C4H6N11NaO2 (C2/c): theory against experiment

Volume
- calculated, r2SCAN+rVV10: 10.15 Å³/atom
- lab: 10.73 Å³/atom (296 K, diffraction)